Task: estimate the rSCAN result for Ca2IrB in R3m.
Answer: volume 22.6 Å³/atom

Task: estimate the GFN1-xTB (tight binding) result for 3R-WS2 in R3m (at 1.5 GPa).
Answer: volume 16.5 Å³/atom
Experimentally, WS2 (R3m) at ambient pressure has a volume of 17.74 Å³/atom (diffraction).

Task: estimate the DFT-r2SCAN result for α-Ti in P63/mmc.
Answer: volume 17.3 Å³/atom
In experiments on Ti (P63/mmc), the volume is 17.66 Å³/atom (diffraction).

Q: What does vdW-DF3-opt2 give for defect chalcopyrite CdAl2S4?
A: The volume is 22.4 Å³/atom.
As measured, it has a volume of 22.82 Å³/atom (diffraction).

Q: What does WC give for monoclinic MgCd5S6 in Cm ((010) in-plane biaxial strain of -1.2%)?
A: The volume is 24.3 Å³/atom.

Q: What does DFT-r2SCAN give for orthorhombic Ca2CuO3 in Immm?
A: The volume is 12.4 Å³/atom.
As measured, it has a volume of 12.56 Å³/atom (diffraction).

Task: estimate the PET-OMat-S (machine-learned potential) result for hexagonal ZrHf2B6 in P6/mmm.
Answer: volume 10.1 Å³/atom

Task: estimate the DFT-r2SCAN result for Ag2ZnCl4 in I-4.
Answer: volume 25.6 Å³/atom

Q: What does optB88-vdW give for L10 TiAl?
A: The volume is 16.1 Å³/atom.

Q: What does DFT-HSE06 give for tetragonal TaZn3 in P4/mmm?
A: The volume is 15.2 Å³/atom.

Q: What does DFT-r2SCAN give for tetragonal HfZn2Ge in P4/mmm?
A: The volume is 16.1 Å³/atom.

Q: What does rMS-RPBEl give for face-centered cubic Pd ((111) in-plane biaxial strain of -0.75%)?
A: The volume is 14.7 Å³/atom.
Experiment gives unstrained Pd (Fm-3m) a volume of 14.71 Å³/atom (diffraction).

Task: estimate the vdW-DF-cx result for monoclinic SrZn2F6 in C2/m ((001) in-plane biaxial strain of +1.2%).
Answer: volume 14.9 Å³/atom

Q: What does OFR2 give for WMoPt2 in Pmm2?
A: The volume is 15.0 Å³/atom.

Task: estimate the DFT-HSE06 result for rhombohedral PbSiCSn in R3m.
Answer: volume 22.1 Å³/atom

Q: What does DFT-r2SCAN give for tetragonal CaZn3In in I4mm?
A: The volume is 20.6 Å³/atom.

Task: estimate the r2SCAN+rVV10 result for PbSnSSe in R-3m (-2% biaxial strain in the (0001) plane).
Answer: volume 26.0 Å³/atom

Q: What does SevenNet-l3i5 (machine-learned potential) give for tetragonal TiCu2Si in P4/mmm?
A: The volume is 13.4 Å³/atom.

Q: What does DFT (LDA) give for CdSiN2 in I-42d (+2.4% biaxial strain in the (001) plane)?
A: The volume is 11.6 Å³/atom.

Q: What does DFT-r2SCAN give for monoclinic InAl4Sb2P3 in Cm?
A: The volume is 24.7 Å³/atom.

Q: What does vdW-DF2 give for YScPtPd in F-43m?
A: The volume is 21.2 Å³/atom.

Q: What does vdW-DF-cx give for Ca2CdNi2 in Immm?
A: The volume is 20.1 Å³/atom.

Q: What does DFT-PBEsol give for trigonal InGa5Sb6 in P3m1 ((10-10) in-plane biaxial strain of -2%)?
A: The volume is 28.7 Å³/atom.

Task: estimate the r2SCAN+rVV10 result for orthorhombic ZrTa2Pd3Zn6 in Imm2.
Answer: volume 15.2 Å³/atom